[DFT (r2SCAN)] intermetallic Ni2AgGa in P4/mmm: C_abs/V of a small sphere in water (400–700 nm) = 18 μm²/μm³, C_abs/V of a small sphere in water (700–1350 nm) = 4.0 μm²/μm³
[DFT (r2SCAN)] intermetallic HoRhIn5 in P4/mmm: mean net atomic charge of Ho from Bader analysis = 1.38 e, mean net atomic charge of Rh from Bader analysis = -0.99 e, mean net atomic charge of In from Bader analysis = -0.08 e
[r²SCAN+rVV10] strontium gold antimonide (SrAu3Sb) in Cmcm: lightness in the CIE L*a*b* color space = 79, CIELAB a* = 5, b* = 3, CIELAB chroma C* = 6
[r²SCAN+rVV10] rubidium indium sulfide (RbInS2) in I4/mcm: absolute value of the nuclear quadrupole coupling constant of indium = 124 MHz, highest-frequency In NQR line = 20.7 MHz, EFG V_zz (S) = -10.2 ×10²¹ V/m², EFG asymmetry parameter η at the S site = 0.57, absolute value of the nuclear quadrupole coupling constant of sulfur = 17.1 MHz, highest-frequency S NQR line = 8.97 MHz
[r²SCAN+rVV10] Cs2GeSe4 in C2/m: hydrostatic pressure coefficient of the energy gap = -59.1 meV/GPa, calculated ∂E_g/∂(ln V) = 0.96 eV, calculated volume deformation potential of the minimum direct band gap = 2.03 eV, K = 16.3 GPa
[DFT (r2SCAN)] strontium copper germanide (Sr3CuGe2) in Pnma: Cu 3d electron count per atom (filled states) = 9.8, copper 3d band centre (filled states only, Fermi level at zero) = -2.77 eV, Ge 4s electron count per atom (filled states) = 1.7, germanium 4s band centre (filled states only, Fermi level at zero) = -7.68 eV, Ge 4p electron count per atom (filled states) = 4.0, germanium 4p band centre (filled states only, Fermi level at zero) = -1.18 eV
[hybrid DFT (HSE06)] rubidium cerium uranium selenide (Rb4Ce3USe8) in R-3m: calculated E_gap = 1.20 eV
[r²SCAN+rVV10] PbCl3F4 in P-1: plasma energy = 0.57 eV, Fermi velocity v_F (rms) = 1.12 ×10⁵ m/s, figure of merit ρ_0λ = 215 ×10⁻¹⁶ Ω m², min. plasma freq. = 0.34 eV, maximum Drude plasma frequency = 0.70 eV, resistivity scaling figure of merit ρλ for the best axis = 134 ×10⁻¹⁶ Ω m²
[DFT (r2SCAN)] palladium indium antimonide (Pd8In2Sb) in C2/m: C_abs/V of a small sphere in water (400–700 nm) = 23 μm²/μm³, C_abs/V of a small sphere in water (700–1350 nm) = 5.8 μm²/μm³
[r²SCAN+U] zinc chromium fluoride (ZnCrF5) in C2/c: electron DOS effective mass = 1.7 m₀, N_c at 300 K = 5.8e+19 cm⁻³, separation between the lowest conduction band and the next one of the same spin = 0.42 eV, energy of the opposite-spin conduction band minimum above the CBM = 1.22 eV, hole mass = 9.8 m₀, hole density-of-states effective mass = 6.2 m₀
[r²SCAN+U] KCuAlF6 in Pnma: highest spin moment in any atom-centred sphere = 0.81 Bohr magnetons, min E(other magnetic orders) − min E(altermagnetic orders) = 0.0 meV per magnetic atom
[r²SCAN+rVV10 shifted to the HSE06 gap] HoNdH2Cl4 in P-6m2: n_o(589 nm) = 2.05, n (E ∥ c, λ = 589 nm) = 1.90
[DFT (r2SCAN)] intermetallic K2CdSn in Cmcm: electron DOS effective mass = 0.83 m₀, N_c at 300 K = 1.9e+19 cm⁻³, spacing of the two lowest CBs = 0.57 eV, hole mass = 0.77 m₀, hole density-of-states effective mass = 0.86 m₀, 300 K effective density of valence-band states N_V = 2e+19 cm⁻³
[DFT (r2SCAN)] vanadium rhodium hydride (VRhH) in P4/mmm: 450 nm reflectance = 65 %, 550 nm reflectance = 62 %, 633 nm reflectance = 65 %, 650 nm reflectance = 65 %
[r²SCAN+rVV10] C6H10CdCl4N2 in P21/c: bulk/shear modulus ratio = 3.09, longitudinal sound velocity v_L = 4.06 km/s, shear-wave speed c_s = 1.93 km/s, average sound speed v_avg = 2.17 km/s, Debye characteristic temperature = 283 K, lower limit of lattice thermal conductivity = 0.84 W m⁻¹ K⁻¹
[DFT (r2SCAN)] hafnium zinc oxide (Hf3ZnO) in Cmcm: plasma energy = 3.80 eV, Fermi velocity v_F (rms) = 4.21 ×10⁵ m/s, figure of merit ρ_0λ = 15.0 ×10⁻¹⁶ Ω m², min. plasma freq. = 2.24 eV, maximum Drude plasma frequency = 5.37 eV, resistivity scaling figure of merit ρλ for the best axis = 8.03 ×10⁻¹⁶ Ω m²
[DFT (r2SCAN)] intermetallic Sc2NbRu3 in Cmmm: unscreened Drude plasma frequency ħω_p = 5.09 eV, unscreened plasma energy (minimum over polarisation directions) = 4.70 eV, energy of the lowest-lying plasmon = 11.34 eV, absorptance averaged over the solar spectrum in the opaque limit = 45 %, visible light transmission (VLT) through a 10 nm film = 17 %, energy width ΔE of the hyperbolic window = 0.00 eV
[r²SCAN+rVV10] scandium iridium bromide (Sc12Ir3Br16) in P-1: DOS at the Fermi level = 0.28 per eV per atom
[DFT (r2SCAN)] Ta2SiC in P63/mmc: B_0 = 237 GPa
[DFT (r2SCAN)] intermetallic Ba2CaAu3Sn4 in P-4m2: EFG V_zz (Ba) = 7.46 ×10²¹ V/m², EFG asymmetry parameter η at the Ba site = 0.37, absolute value of the nuclear quadrupole coupling constant of barium = 42.6 MHz, highest-frequency Ba NQR line = 21.8 MHz, EFG V_zz (Ca) = -1.15 ×10²¹ V/m², EFG asymmetry parameter η at the Ca site = 0.00
[r²SCAN+rVV10] KAuSe5 in Ibam: mean atomic volume = 28.3 Å3/atom; vs observed: volume 28.57 Å³/atom (diffraction)
[DFT (r2SCAN)] intermetallic La2AuAl2 in C2/m: La 5d electron count per atom (filled states) = 2.2, lanthanum 5d band centre (filled states only, Fermi level at zero) = -1.76 eV, La 4f electron count per atom (filled states) = 0.1, lanthanum 4f band centre (filled states only, Fermi level at zero) = -1.30 eV, Au 5d electron count per atom (filled states) = 9.5, gold 5d band centre (filled states only, Fermi level at zero) = -4.99 eV
[DFT (r2SCAN)] intermetallic LaRh3Sn2 in Imma: mean atomic volume = 20.2 Å3/atom
[DFT (r2SCAN)] calcium iridium arsenide (Ca3Ir2As4) in C2/m: DOS at the Fermi level = 0.39 per eV per atom
[DFT (r2SCAN)] intermetallic Y2RuSn2 in Ibam: Y 4d electron count per atom (filled states) = 2.0, yttrium 4d band centre (filled states only, Fermi level at zero) = -2.01 eV, Ru 4d electron count per atom (filled states) = 7.5, ruthenium 4d band centre (filled states only, Fermi level at zero) = -2.15 eV, Sn 5s electron count per atom (filled states) = 1.4, tin 5s band centre (filled states only, Fermi level at zero) = -7.54 eV
[DFT (r2SCAN)] intermetallic TiCr2 in Fd-3m: C_abs/V of a small sphere in water (400–700 nm) = 9.4 μm²/μm³, C_abs/V of a small sphere in water (700–1350 nm) = 2.4 μm²/μm³
[DFT (r2SCAN)] Ba3MgTaNbO9 in P3m1: mean net atomic charge of Ba from Bader analysis = 1.59 e, mean net atomic charge of Mg from Bader analysis = 1.77 e, mean net atomic charge of Ta from Bader analysis = 2.95 e, mean net atomic charge of Nb from Bader analysis = 2.81 e, mean net atomic charge of O from Bader analysis = -1.37 e
[DFT (r2SCAN)] sodium lead fluoride (NaPbF3) in R3c: formation energy from the elements = -2.70 eV/atom
[DFT (r2SCAN)] intermetallic Y3Ag2Al7 in R-3m: real part of the dielectric function at 633 nm = 3.0, Im(ε) at 633 nm = 31
[DFT (r2SCAN)] LaVO2(IO3)4·H2O in P21: Bader volume averaged over La sites = 17.7 Å³, Bader volume averaged over V sites = 6.6 Å³, Bader volume averaged over H sites = 1.8 Å³, Bader volume averaged over I sites = 16.9 Å³, Bader volume averaged over O sites = 15.2 Å³
[r²SCAN+U] zinc nickel scandium oxide (ZnNiScO4) in C2/c: total magnetic moment per atom = 0.00 Bohr magnetons per atom
[DFT (r2SCAN)] Sc3HfNi4 in I4/mmm: single-crystal elastic constant C11 = 196 GPa, single-crystal elastic constant C12 = 92.0 GPa, single-crystal elastic constant C13 = 90.9 GPa, single-crystal elastic constant C33 = 195 GPa, single-crystal elastic constant C44 = 51.2 GPa, single-crystal elastic constant C66 = 50.2 GPa